Q: What does SevenNet-l3i5 (machine-learned potential) give for TaRuIrAl intermetallic (space group #47)?
A: The volume is 15.0 Å³/atom.

Q: What does PET-OMAD-S (machine-learned potential) give for Pt$_3$Rh intermetallic (space group #221) (at 2 GPa)?
A: The volume is 14.5 Å³/atom.

Task: estimate the PET-OMat-S (machine-learned potential) result for the scandium gallium aluminum nitride ScGa$_2$AlN$_4$ (space group #156) (-3% (0001) biaxial strain).
Answer: volume 11.7 Å³/atom

Q: What does rVV10 give for Zr3Ti3Te4 (space group Amm2)?
A: The volume is 24.6 Å³/atom.

Task: estimate the LDA result for CaNiPN (space group #129).
Answer: volume 12.9 Å³/atom

Q: What does PET-OMat-S (machine-learned potential) give for FeCoPt$_2$Ni$_4$ intermetallic (space group #21)?
A: The volume is 12.2 Å³/atom.

Q: What does LDA give for the rubidium sodium magnesium oxide RbNaMgO$_2$ (space group #15) (at 20 GPa)?
A: The volume is 12.4 Å³/atom.

Task: estimate the rVV10 result for TiP2O6F2 (space group P-3m1) (+1.5% biaxial strain in the (0001) plane).
Answer: volume 13.0 Å³/atom

Task: estimate the AM05 result for the niobium molybdenum silicide NbMoSi$_2$ (space group #44).
Answer: volume 15.6 Å³/atom

Q: What does PET-OMAD-S (machine-learned potential) give for MgBeGe2As4 (space group I-4)?
A: The volume is 22.1 Å³/atom.

In the lab, CaMoO4 (I41/a) shows a volume of 12.98 Å³/atom (diffraction).
Q: What does PET-OMat-S (machine-learned potential) give for scheelite-type CaMoO4 (space group I41/a)?
A: The volume is 13.4 Å³/atom.

Q: What does PBEsol give for the indium aluminum phosphide InAlP$_2$ (space group #115) (+1% (001) biaxial strain)?
A: The volume is 22.9 Å³/atom.

Q: What does LDA give for ZrSnTe4 (space group I-4)?
A: The volume is 34.8 Å³/atom.

Task: estimate the PBEsol result for the calcium lanthanum copper arsenide CaLaCu$_2$As$_2$ (space group #164).
Answer: volume 20.1 Å³/atom

When TiO (Fm-3m) is measured, the volume is 9.89 Å³/atom (diffraction).
Task: estimate the HISS+SOC result for TiO (titanium monoxide) (space group #187).
Answer: volume 9.4 Å³/atom

Experimentally, AgGaSe2 (I-42d) has a volume of 24.42 Å³/atom (diffraction).
Task: estimate the rev-vdW-DF2 result for AgGaSe$_2$ (silver gallium selenide) (space group #115).
Answer: volume 25.6 Å³/atom

Task: estimate the HSE06 result for the calcium lead telluride Ca$_4$PbTe$_5$ (space group #139).
Answer: volume 33.0 Å³/atom

Task: estimate the HISS result for CaSn2 (space group P21/m).
Answer: volume 27.7 Å³/atom

Task: estimate the PBEsol result for BaSr$_2$TiSn$_2$O$_9$ (space group #156).
Answer: volume 13.1 Å³/atom

Task: estimate the HSE06 result for CdHg2MnS4 (space group Cm) (remark: not the ground state).
Answer: volume 24.9 Å³/atom

Task: estimate the r²SCAN result for Ba2IrO4 (space group I4/mmm) (-1% biaxial strain in the (110) plane).
Answer: volume 15.2 Å³/atom

Q: What does r²SCAN+rVV10 give for Ta$_6$RuCo intermetallic (space group #200)?
A: The volume is 16.4 Å³/atom.

Task: estimate the r²SCAN+D3(BJ) result for Au$_2$Zn$_3$ intermetallic (space group #166).
Answer: volume 15.1 Å³/atom

Q: What does PBEsol give for L12 PtCu$_3$ (-1.2% (001) biaxial strain)?
A: The volume is 12.3 Å³/atom.